DFT results

| compound | space group | case | theory | remark | volume per atom [Å3/atom] | measured |
|---|---|---|---|---|---|---|
| TaPt5 | P-62m | - | r2SCAN | - | 16 | - |
| ZrAuSn | Pnma | - | r2SCAN | - | 21 | - |
| Mg2GaSbN4 | Pm | - | PBEsol | - | 13 | - |
| SnCd$_{2}$ZnSe$_{4}$ | P1, triclinic | - | PBEsol | - | 26 | - |
| Ta3Ti4 | I4/mmm | - | HSE06 | doubtful: it relaxed to a cell whose proportions differ from the given one's by over 8% | 18 | - |
| Mn5Fe4Pd | P4/mmm | - | PBEsol | - | 11 | - |
| LaCoGe | P4/nmm | -2.25% biaxial strain in the (001) plane | rVV10 | - | 21 | unstrained LaCoGe (P4/nmm): volume = 20.60 Å³/atom (diffraction) |
| SnSi2 | Fm-3m | - | PBEsol | - | 23 | - |